Simulation summary

When LaZn5 in P6/mmm, No. 191 is calculated with r2SCAN, the phonon-limited resistivity at 300 K along the best direction in r2SCAN, with any correction for spin-orbit coupling is 22.32 μΩ cm.

We ran r²SCAN+rVV10 on Ba5In4Bi5 in P4nc, No. 104 and found that its shear modulus is 14 GPa and its Young's modulus is 36 GPa.

We ran r²SCAN+rVV10 on WSeCl3 in C2/m, No. 12 and found that its free path beyond which half of the heat is carried at 300 K by the Boltzmann equation in r2SCAN is 30.8 nm and its share of the heat-carrying phonons' scattering that is by four-phonon collisions at 300 K by the Boltzmann equation in r2SCAN is 11.6 %.

We ran r²SCAN+rVV10 on KCd2Bi2 in P4/nmm, No. 129 and found that its volume is 32.0 Å³ per atom.

We ran r2SCAN on Zr2Ag3 in P4/nmm and found that its largest atomic moment is 0.32 μB, its magnetisation is 0.00 T, its size of the spin polarisation at Fermi level is 0.00 % and its lead of parallel spins over the best other order is -4 meV per magnetic atom.

We ran r2SCAN on Mg7Ga4 in P-6m2, No. 187 and found that its density is 3.39 g/cm³, its energy above competing phases is 12 meV/atom, its cohesive energy is 2.27 eV/atom and its states at Fermi level is 0.28 per eV per atom.

When Y2AuSn in Amm2, No. 38 is calculated with r²SCAN with spin-orbit coupling, the mean spin splitting at the Fermi level in r2SCAN is 118 meV.

When Zn2SiS4 in I-42m is calculated with B3LYP, the static permittivity is 8.2.

When double perovskite Ba2ScTaO6 is calculated with HSE06, the computed band gap is 4.67 eV. In the lab, it shows a band gap of 4.66 eV (powder, diffuse reflectance).

We ran r2SCAN on Sm3MnGaS7 in P63, No. 173 and found that its density is 5.11 g/cm³ and its energy above competing phases is -5 meV/atom.

We ran r2SCAN on KCuZrS3 in Cmcm, No. 63 and found that its bulk modulus is 44 GPa.

When AlAsO3 in R-3, No. 148 is calculated with HSE06, the computed least direct gap is 5.73 eV.

We ran r2SCAN on Mn5Co3 in Cmmm and found that its density is 7.66 g/cm³, its energy above competing phases is 53 meV/atom, its cohesive energy is 3.95 eV/atom and its states at Fermi level is 0.25 per eV per atom.

When huntite-type YGa3(BO3)4 in R32, No. 155 is calculated with r²SCAN+rVV10, the energy of formation is -2.64 eV per atom.

When ScTe5 in P21/c, No. 14 is calculated with r2SCAN, the net moment is 0.00 μB per atom.

We ran HSE06 on C5A3 (Ca5Al6O14) and found that its energy of formation is -3.15 eV per atom.

We ran r2SCAN on ScHf6N8 in Fm-3m, No. 225 and found that its energy of formation is -1.93 eV per atom.

We ran r²SCAN+U on Cu3SiO4 in Cccm and found that its largest atomic moment is 0.68 μB, its magnetisation is 0.00 T and its lead of parallel spins over the best other order is -17 meV per magnetic atom.

We ran r²SCAN+rVV10 on the (100) facet of CaCdSe2 in Pmn21, No. 31 and found that its surface energy is 0.52 J/m².

We ran r2SCAN on Ca2LaCu6 in P6/mmm, No. 191 and found that its lowest plasma frequency of any direction is 4.00 eV, its highest plasma frequency of any direction is 4.97 eV, its plasma frequency along a is 4.97 eV, its plasma frequency along b is 4.97 eV, its plasma frequency along c is 4.00 eV and its root-mean-square Fermi velocity is 5.50 10⁵ m/s.

When Ca5Bi2Sb2 in Cmce, No. 64 is calculated with r²SCAN+rVV10, the net moment is 0.00 μB per atom.

When Ti3GeO8 in C222, No. 21 is calculated with full matrix elements in PBEsol, on HSE06's bands, the hole mobility from full matrix elements is 6 cm²/(V s).

We ran a calculation of effective masses (r²SCAN on HSE06's structure, without spin-orbit coupling) on GeS2 in I-42d, No. 122 and found that its holes' distance to the next band at their edge is 0.34 eV.

When the (100) facet of monoclinic La2SiO5 is calculated with r2SCAN, the surface energy is 0.93 J/m².

When LiNiMnO4 in Imma (temperature: 300) is calculated with HSE06, the share of the heat-carrying phonons' scattering that is by four-phonon collisions at 300 K by the Boltzmann equation in HSE06 is 2.5 % and the free path beyond which half of the heat is carried at 300 K by the Boltzmann equation in HSE06 is 65.6 nm.

When Y2PdSb2 in P63mc, No. 186 is calculated with r²SCAN+rVV10, the density is 6.95 g/cm³, the energy above competing phases is 42 meV/atom, the cohesive energy is 5.01 eV/atom and the states at Fermi level is 0.09 per eV per atom.

We ran r2SCAN on ordered CuAlTe0.5S1.5 in C2, No. 5 and found that its lattice thermal conductivity along a at 300 K by the Boltzmann equation in r2SCAN is 6.34 W/(m K), its lattice thermal conductivity along b at 300 K by the Boltzmann equation in r2SCAN is 4.99 W/(m K), its lattice thermal conductivity along c at 300 K by the Boltzmann equation in r2SCAN is 5.93 W/(m K), its free path beyond which half of the heat is carried at 300 K by the Boltzmann equation in r2SCAN is 167.7 nm, its mean lattice thermal conductivity with one isotope of each element at 300 K by the Boltzmann equation in r2SCAN is 5.79 W/(m K) and its share of the heat-carrying phonons' scattering that is by four-phonon collisions at 300 K by the Boltzmann equation in r2SCAN is 12.9 %.

We ran r²SCAN+rVV10 on InSnBi in I4mm, No. 107 and found that its density is 8.77 g/cm³, its energy above competing phases is 154 meV/atom, its cohesive energy is 2.76 eV/atom and its states at Fermi level is 0.51 per eV per atom.

We ran r²SCAN+rVV10 on In2PbSe in I-42d, No. 122 and found that its bulk modulus is 38 GPa.

We ran HSE06 on SrSnGeO5 in C2/c, No. 15 and found that its computed least direct gap is 4.42 eV.

When chalcopyrite AgGaSe2 in I-42d is calculated with PBE0, the band gap by PBE0 is 2.05 eV. When it is measured, the band gap is 1.7 eV (optical absorption edge).

We ran r²SCAN+U on spinel MnFe2O4 in Fd-3m and found that its density is 4.93 g/cm³ and its energy above competing phases is -39 meV/atom. In the lab, it shows a density of 5.03 g/cm³ (spinel).